First-principles data

cubic BAs, biaxial ε∥ = -1.5%, (001) plane / PBE0@PBE / theoretical lowest direct bandgap: 4.657 eV [experiment: unstrained BAs (zinc blende, F-43m): smallest direct gap = 4.12 eV (300 K, spectroscopic ellipsometry)]
AlB2-type ScB2 / PW91 / volume per atom: 10 Å³ per atom [experiment: volume = 10.08 Å³/atom (diffraction)]
RuWMo2 in Fm-3m / DFT (PBEsol) / elastic constant C44: 116.1 GPa / Drude plasma energy ħω_p averaged over directions: 7.400 eV / (ρλ)_avg over directions: 4.888 10⁻¹⁶ Ω m² / polycrystalline Poisson's ratio ν (Hill average): 0.356 / isotropic aggregate VP: 5.662 km s⁻¹ / transverse sound velocity vt of the polycrystalline aggregate: 2.679 km s⁻¹
delafossite AgInO2 in R-3m, at a pressure of 4 GPa / PBEsol on HSE06 bands with spin–orbit coupling / directionally averaged electron mobility at 300 K: 326.8 cm²/(V s) / electron mobility in the ab plane at 300 K: 283.2 cm²/(V s) / electron mobility μe in the c direction at 300 K: 413.9 cm²/(V s) / 300 K hole mobility μp, avg. over crystal directions: 22.02 cm²/(V s) / in-plane (ab) hole mobility at 300 K: 23.69 cm²/(V s) / hole mobility μh along [001] at 300 K: 18.67 cm²/(V s) [experiment: AgInO2 (delafossite, R-3m): electron mobility = 1.4 cm²/(V s) (film, 3.3e+20 carriers per cm³, 298 K, Hall mobility, n-type, Sn doped), electron mobility = 1.4 cm²/(V s) (film, 3.3e+20 carriers per cm³, 298 K, Hall mobility, Sn-doped, degenerate n-type)]